Computed values

Mg2Cd2ZnSe5 (Imm2) by HSE06 => calculated band gap 2.38 eV
cubic BaTiO3 by GW (G0W0 from PBEsol) => calculated band gap 3.14 eV [lab value: band gap = 3.41 eV (thermal gap from high-temperature equilibrium conductivity (above 600 C), conductivity minimum vs PO2)]
Al3SbO7 (R3m) by evGW@r2SCAN => calculated band gap 5.32 eV
BaHfS3 (R-3) by HSE12 => calculated band gap 3.81 eV
PdAgSn (P4mm), at 4 GPa by r2SCAN => calculated band gap 0.00 eV
CTe2 (Pbcn), at 1 GPa by HSE06+D3 => calculated band gap 1.00 eV
Sr2Sc2O5 (P4/mmm) by DD-RSH-CAM => calculated band gap 4.73 eV
C7H8N4S (P21), at 2 GPa by GW (G0W0 from r2SCAN) => calculated band gap 4.36 eV
BaCuZn2 (Cmcm), +3% biaxial strain in the (100) plane, other dimensions held by r2SCAN => calculated band gap 0.00 eV
Ba3Au2P4 (C2/m) by optB88-vdW => calculated band gap 0.00 eV
MoP2 (Cmc21), +1.5% uniaxial strain along [100], other dimensions held by r2SCAN+D3(BJ) => calculated band gap 0.00 eV [lab value: unstrained MoP2 (orthorhombic Cmc21): band gap = 0 eV (metallic, no gap)]
Ca2ScAgS4 (P2/m) by GLLB-SC => calculated band gap 2.13 eV
Ca2LaPt2PdGa3 (Amm2) by r2SCAN => calculated band gap 0.00 eV
TaRhCoPt (Pmmm), -0.5% uniaxial strain along [001] by PBEsol+DMFT => calculated band gap 0.00 eV
MgZn3S3Te (P3m1), +6.75% shear strain between [0001] and [1-100] by SCAN => calculated band gap 0.75 eV
GaAl2Sb3 (P3m1), P3m1 order with 33% unlike pairs by MS-B86bl => calculated band gap 0.42 eV